1. KLiH2S2 (space group P-4m2), at 16 GPa: PBEsol (remark: without LO-TO splitting) highest-frequency Γ mode without LO–TO splitting 2368 cm-1
2. CdHgSeTe (space group R3m), +3% biaxial strain in the (0001) plane, other dimensions held: PET-MAD-S 1.6 (machine-learned potential) (remark: without LO-TO splitting) highest-frequency Γ mode without LO–TO splitting 147 cm-1
3. Zn2SSe (space group P3m1), at 2 GPa: PBE (remark: without LO-TO splitting) highest-frequency Γ mode without LO–TO splitting 327 cm-1
4. chalcopyrite MgSiN2 (space group I-42d): PBE (remark: without LO-TO splitting) highest-frequency Γ mode without LO–TO splitting 851 cm-1; vs observed: MgSiN2 (wurtzite-derived orthorhombic, Pna21): highest zone-centre phonon 1026 cm⁻¹ (powder, Raman)
5. Ga3PAsSb (space group P3m1): PBEsol (remark: without LO-TO splitting) highest-frequency Γ mode without LO–TO splitting 348 cm-1
6. EuSn3 (space group Pm-3m): SevenNet-l3i5 (machine-learned potential) (remark: not the ground state; without LO-TO splitting) highest-frequency Γ mode without LO–TO splitting 113 cm-1
7. Sc4AlN5 (space group R-3m): PET-MAD-S 1.6 (machine-learned potential) (remark: without LO-TO splitting) highest-frequency Γ mode without LO–TO splitting 719 cm-1
8. antiperovskite Ca3SnO: PBE (remark: without LO-TO splitting) highest-frequency Γ mode without LO–TO splitting 281 cm-1
9. Cd2I3Cl (space group R-3m), +1.6% biaxial strain in the (0001) plane, other dimensions held: PBE+D3(BJ) (remark: without LO-TO splitting) highest-frequency Γ mode without LO–TO splitting 169 cm-1
10. Pd3NiGe4 (space group Pm): PET-OMat-S (machine-learned potential) (remark: without LO-TO splitting) highest-frequency Γ mode without LO–TO splitting 238 cm-1
11. CSi3 (space group P3m1): PET-OMat-S (machine-learned potential) (remark: without LO-TO splitting) highest-frequency Γ mode without LO–TO splitting 686 cm-1
12. SnSiO4 (space group Cmmm), +2.25% shear strain between [100] and [010]: PBEsol (remark: without LO-TO splitting) highest-frequency Γ mode without LO–TO splitting 826 cm-1
13. ZnHgAsBr (space group R3m): PET-OMAD-S (machine-learned potential) (remark: without LO-TO splitting) highest-frequency Γ mode without LO–TO splitting 251 cm-1
14. sulvanite-type copper vanadium selenide: MACE-MPA-0+D3(BJ) (machine-learned potential) (remark: without LO-TO splitting) highest-frequency Γ mode without LO–TO splitting 317 cm-1; vs observed: Cu3VSe4 (P-43m): highest zone-centre phonon 345.8 cm⁻¹ (nanostructure, Raman at 633 nm)
15. Ga3Al2N3Bi2 (space group R3m): MACE-MPA-0 (machine-learned potential) (remark: without LO-TO splitting) highest-frequency Γ mode without LO–TO splitting 523 cm-1
16. fluorite TiO2 (space group Fm-3m): PBEsol (remark: without LO-TO splitting) highest-frequency Γ mode without LO–TO splitting 578 cm-1; vs observed: TiO2 (rutile, P42/mnm): highest zone-centre phonon 826 cm⁻¹ (Raman)
17. 1T-tin diselenide (space group P-3m1), -1% biaxial strain in the (0001) plane: vdW-DF (remark: without LO-TO splitting) highest-frequency Γ mode without LO–TO splitting 227 cm-1
18. PtCuAl2 (space group P-3m1): PET-OMAD-S (machine-learned potential) (remark: without LO-TO splitting) highest-frequency Γ mode without LO–TO splitting 269 cm-1
19. Mo6PbSe4S4 (space group P-1): GFN1-xTB (tight binding) (remark: without LO-TO splitting) highest-frequency Γ mode without LO–TO splitting 346 cm-1
20. K2ClBr (space group R-3m), -3% biaxial strain in the (0001) plane, other dimensions held: PBEsol (remark: without LO-TO splitting) highest-frequency Γ mode without LO–TO splitting 157 cm-1
21. altaite (lead telluride): WC (remark: without LO-TO splitting) highest-frequency Γ mode without LO–TO splitting 52 cm-1; vs observed: highest zone-centre phonon 31.7 cm⁻¹ (a transverse optical mode, at 300 K)
22. CuPt-ordered GaAlAs2 (space group R3m), +3% uniaxial strain along [1-100]: PET-OMat-S (machine-learned potential) (remark: without LO-TO splitting) highest-frequency Γ mode without LO–TO splitting 346 cm-1
23. Al3Ta3N8 (space group P-6): SevenNet-l3i5 (machine-learned potential) (remark: without LO-TO splitting) highest-frequency Γ mode without LO–TO splitting 882 cm-1
24. TiW (space group Cmmm), -3% biaxial strain in the (001) plane: MACE-MPA-0 (machine-learned potential) (remark: without LO-TO splitting) highest-frequency Γ mode without LO–TO splitting 249 cm-1